## CoCuSn2 [P-3m1], -0.5% biaxial strain in the (11-20) plane
PBEsol results
calculated Eg: 0.00 eV

## CsRbIn2BrCl5 [Imm2]
PBE+D3 results
cell volume per atom: 34.0 Å3/atom

## ZrSeTe [P3m1], at 2 GPa
PBE+D3(BJ) results
calculated Eg: 0.00 eV

## SrIr2 [Fd-3m], +1% biaxial strain in the (001) plane
MACE-MPA-0 (machine-learned potential) results
cell volume per atom: 19.6 Å3/atom

## spinel LiCr2O4
PBEsol results
max. atomic spin moment ms: 2.424 μ_B

## MgMnVO4 [Cmcm]
PBE+U results
length of lattice vector a: 5.781 Å
lattice constant b: 8.954 Å
c lattice constant: 6.528 Å

## CSi2N4 [P21/m], +2% uniaxial strain along [010]
PBEsol results
longest Si–neighbour distance in the first coordination sphere: 1.754 Å
average Poisson strain: -0.290 %

## ordered Si2.5Ge0.5C2 [R3m], at 5 GPa
PBEsol results
length of lattice vector a: 3.014 Å
c lattice constant: 45.57 Å
ρ: 3.629 g/cm³
average distance from each atom to its closest neighbor: 1.917 Å

## CuGaSiO4 [I212121], at 3 GPa
PBEsol results
calculated lowest direct bandgap: 0.490 eV

## fluorite-type nickel disilicide, -1.2% biaxial strain in the (001) plane
LDA results
cell volume per atom: 12.8 Å3/atom
expt.: unstrained NiSi2 (Fm-3m): volume 13.17 Å³/atom (diffraction)

## VMn [Pm-3m], -1% biaxial strain in the (001) plane
PBE results
cell volume per atom: 11.7 Å3/atom
expt.: unstrained VMn (Pm-3m): volume 12.19 Å³/atom (diffraction)

## Ta2Ru2CN3 [C2/m]
AM05 results
remark: doubtful: it includes the strain energy of another functional's geometry
formation energy per atom: -0.15 eV atom⁻¹

## BAl2N3 [P3m1]
GW (G0W0 from PBE) results
calculated Eg: 4.47 eV

## VZr3N4 [Cmmm]
PBE results
ρ: 6.890 g/cm³
average distance from each atom to its closest neighbor: 2.237 Å
length of lattice vector a: 6.327 Å
lattice constant b: 9.004 Å
c lattice constant: 3.221 Å
mean distance between the vanadium site and the 6 closest atoms: 2.223 Å

## HfTi3AlN3 [P-3m1]
PET-OMat-S (machine-learned potential) results
formation energy per atom: -1.45 eV atom⁻¹

## Cu2InAlTe4 [I-4]
PBEsol results
calculated lowest direct bandgap: 0.528 eV